compound & symmetry & system & experiment & method & remark & result \\
\hline
TaNb3O8 & Cmmm & -1% [001] uniaxial strain & - & SevenNet-0 (machine-learned potential) & - & volume 12.2 A^3/atom \\
Pb4S3Se & R-3m & -1.6% [0001] uniaxial strain & - & PBE0 & - & calculated Eg (direct) 1.434 eV \\
double perovskite Ba2MgWO6 & Fm-3m & -4.5% [001] uniaxial strain & unstrained Ba2MgWO6 (Fm-3m): highest zone-centre phonon 812 cm⁻¹ (powder, Raman) & MACE-MPA-0 (machine-learned potential) & without LO-TO splitting & top zone-centre optical mode 807 cm-1 \\
RbZn2AsS & I-4m2 & - & - & GGA-PBE & - & mass density 3.866 g/cc; average nearest-neighbour interatomic distance 2.515 Å; lattice constant a 4.499 Å; c-axis lattice parameter 13.72 Å; mean Zn-site bond distance (CN = 3) 2.444 Å \\
InSbSeTe2 & R3m & - & - & rVV10 & - & ΔHf -0.24 eV atom⁻¹ \\
GeSi2O6 & C222 & +3.6% biaxial strain in the (100) plane, other dimensions held & - & rigid-ion Morse (force field) & - & E_strain 33.48 meV atom⁻¹; half-trace of the in-plane stress tensor (compression negative) 9.421 GPa \\
PbTi2GeO6 & P4mm & - & - & LAK & - & ΔHf -2.56 eV atom⁻¹ \\
KCoMo2O8 & C2/m & - & - & r²SCAN & - & magnetization M 0.33 Bohr magnetons per atom \\
Ti4WCN4 & P3m1 & - & - & PET-OMat-S (machine-learned potential) & - & VRH shear modulus G 150.3 GPa; Young's modulus E in the Hill approximation 379.6 GPa; C11 510.5 GPa; C12 135.8 GPa; C13 110.9 GPa; C33 669.7 GPa \\
K3As5O9 & P31m & - & - & GGA-PBE & - & average electron effective mass 0.67 m0 \\
VN & P63/mmc & - & VN (Fm-3m): volume 8.82 Å³/atom (293 K, diffraction) & LDA & - & volume 8.2 A^3/atom \\
rhombohedral BaTiO3 & - & - & static permittivity 500 (trigonal, 173 to 203 K, approximate, below 1e8 Hz) & r²SCAN & - & static k value 38.7 \\
monoclinic CuF2 & P21/c & -3% uniaxial strain along [001] & - & MACE-MPA-0 (machine-learned potential) & not the ground state & E_strain 2.735 meV atom⁻¹; σ (uniaxial, tension positive) -2.385 GPa \\
Sc2In2YN5 & Imm2 & - & - & SevenNet-0 (machine-learned potential) & without LO-TO splitting & top zone-centre optical mode 538 cm-1 \\
AgAl & R-3m & - & - & GGA-PBEsol & - & density of electronic states g(E) within roughly 0.2 eV on either side of the Fermi level 0.345 states/eV per atom \\
WMo3S4Se4 & P3m1 & +2% biaxial strain in the (0001) plane & - & MACE-MPA-0+D3(BJ) (machine-learned potential) & - & volume 19.6 A^3/atom \\
Rb2PdI6 & Fm-3m & +1.5% uniaxial strain along [111] & - & GGA-PBEsol & - & E_strain 0.518 meV atom⁻¹; σ (uniaxial, tension positive) 0.292 GPa \\
SrPb3 & Pm-3m & - & - & GGA-PBEsol & - & density of electronic states g(E) within roughly 0.4 eV on either side of the Fermi level 0.474 states/eV per atom \\
SiGe3O8 & Immm & (001)-plane biaxial strain: -1% & - & PET-OMat-S (machine-learned potential) & - & volume 9.2 A^3/atom \\
wurtzite-derived MgGeN2 & - & - & - & LDA & - & average electron effective mass 0.26 m0 \\
ThCr2Si2-type BaZn2P2 & - & - & - & LDA & doubtful & density of electronic states g(E) within roughly 0.2 eV on either side of the Fermi level 0.049 states/eV per atom \\
NiCu7 & Fm-3m & (001)-plane biaxial strain: +1% & - & GFN1-xTB (tight binding) & - & E_strain 0.525 meV atom⁻¹; half-trace of the in-plane stress tensor (compression negative) 0.489 GPa \\
Nb2VRe & P2/m & +2% uniaxial deformation along [010], cell otherwise fixed & - & LDA (VWN) & - & calculated energy gap 0.00 eV \\
GeSc4Te7 & P-3m1 & - & - & GGA-PBE & - & average electron effective mass 0.61 m0 \\
La2TiScO6 & R-3 & - & - & SevenNet-0 (machine-learned potential) & - & frequency of the lowest Γ-point optical mode (negative values denote imaginary frequencies) -48.96 cm-1 \\
Li2TaNbO6 & R-3 & +0.75% [1-100] uniaxial strain & - & GGA-PBE & - & E_strain 0.337 meV atom⁻¹; σ (uniaxial, tension positive) 1.604 GPa \\
K2InBiI6 & Fm-3m & - & - & PET-OMAD-S (machine-learned potential) & without LO-TO splitting & top zone-centre optical mode 105 cm-1 \\
NbMoSe2Te2 & - & 2D sheet, under an in-plane biaxial strain of -3% & - & GGA-PBE & - & density of electronic states g(E) within roughly 0.2 eV on either side of the Fermi level 0.466 states/eV per atom; E_strain 15.23 meV atom⁻¹; mean in-plane stress (σxx + σyy)/2 (negative in compression) -2.421 N/m \\
YGa3N4 & Cmmm & - & - & PET-MAD-S 1.6 (machine-learned potential) & - & ΔHf -0.56 eV atom⁻¹ \\
Na2NbBiO6 & R-3 & - & - & GGA-PBE & - & volume 13.1 A^3/atom \\
Ag2HfMoF12 & Cmmm & - & - & r²SCAN & doubtful: it includes the strain energy of another functional's geometry & ΔHf -2.72 eV atom⁻¹ \\
TaSe2 & P6_3/mmc & (0001)-plane biaxial strain: +1.5% & unstrained TaSe2 (P63/mmc): band gap 0 eV (a metal, no gap) & optB88-vdW & - & calculated energy gap 0.00 eV \\